Calculated properties

compound & space group & system & functional & mean atomic volume [Å3/atom] & observed \\
\hline
In₃Se₂S₂ & C2/m, monoclinic & (001) plane strained biaxially by -4.5% & GGA-PBEsol & 22.1 & - \\
chalcopyrite AlAgSe₂ & I4̄2d, tetragonal & +2% strain applied along the [001] axis & r²SCAN & 24.7 & unstrained AlAgSe2 (I-42d): volume = 23.83 Å³/atom (diffraction) \\